According to MVS, the (110) facet of B2CS (I-42d, #122) (5.8 Å thick layer) has an ionization energy of 5.58 eV.
According to HSE06, a (001) film of AgBS2 (about 9 Å thick (on the ordered crystal's own axes), with Te for the outermost S) has an ionization energy of 6.19 eV.
At the TASK level, a 2D sheet of Zr3Se4Te2 shows an ionization energy of 5.33 eV.
According to r²SCAN, a 2D sheet of MoTlOI4 (C2, #5) (1 layer thick) (remark: not the ground state) has an ionization energy of 5.95 eV.
At the PBEsol level, the (010) facet of Ge4SeTe3 (P2/c, #13) (16.5 Å thick layer) shows an ionization energy of 4.41 eV.
According to PBEsol, the (010) surface of In4AlP2As3 (Cm) (4.2 Å film) has an ionization energy of 5.35 eV.
According to HSEsol, the (010) facet of RbAg2Cl3 (Immm, #71) (8.2 Å thick layer) has an ionization energy of 6.68 eV.
According to HSEsol, the (100) facet of CsAgCl2 (P4/nmm, #129) (7.4 Å thick layer) has an ionization energy of 6.20 eV.
At the HSE06 level, the (010) facet of Ga2SeTe2 (Cc, #9) (7.0 Å thick layer) shows an ionization energy of 5.05 eV.
According to HSE06, the (11-20) facet of AlGeP (P3m1, #156) (9.8 Å thick layer) has an ionization energy of 5.39 eV.
According to HSE12s, a sheet of PtSe2 (R-3m) (5 layers) has an ionization energy of 5.33 eV.
At the r²SCAN level, the (11-20) facet of CsPbTlCl6 (P312, #149) (7.2 Å thick layer) shows an ionization energy of 7.33 eV.
According to PBEsol, the (010) surface of Bi3InS6 (P21/m) (8.0 Å film) has an ionization energy of 5.53 eV.
At the WC level, the (010) facet of Ag2SiTe3 (P21/c, #14) (7.3 Å thick layer) shows an ionization energy of 5.03 eV.
According to r²SCAN+D3(BJ), a 2D sheet of HgB2C8N8 (P-3m1, #164) (1 layer thick) has an ionization energy of 9.95 eV.
At the HISS level, Se substituting for I (next to 1 Bi, 4 I, 4 O and 4 Y) in a sheet of YBiO2I2 (1 in 8) (remark: doubtful) shows an ionization energy of 7.15 eV.
According to HSE06, the (100) facet of In5PAs2Sb2 (I-4m2, #119) (4.4 Å thick layer) has an ionization energy of 5.04 eV.
According to optB88-vdW, the (111) facet of ceria (cerium(IV) oxide) (Fm-3m, #225) (6.2 Å thick layer) has an ionization energy of 6.37 eV. When CeO2 (Fm-3m) is measured, the ionisation energy is 7.55 eV (film, (111) face, photoelectron spectroscopy).
According to HSEsol, the (11-20) facet of K3Na3Bi2 (P3m1, #156) (8.4 Å thick layer) has an ionization energy of 2.90 eV.
According to LDA, the (110) facet of BaSrTe2 (P4/mmm, #123) (17.0 Å thick layer) has an ionization energy of 4.58 eV.
At the PBEsol level, the (11-20) facet of Al4N3P (P3m1, #156) (6.5 Å thick layer) shows an ionization energy of 4.92 eV.
At the r²SCAN level, the (11-20) facet of Cs3RbNa2As2 (P3m1, #156) (5.4 Å thick layer) shows an ionization energy of 1.86 eV.
At the LDA level, the (001) surface of MnSe2O5 (C2/c) (7.6 Å film) shows an ionization energy of 4.97 eV.
At the HSE06 level, the (010) surface of ScBi2S4Cl (C2/m) (9.8 Å film) shows an ionization energy of 6.30 eV.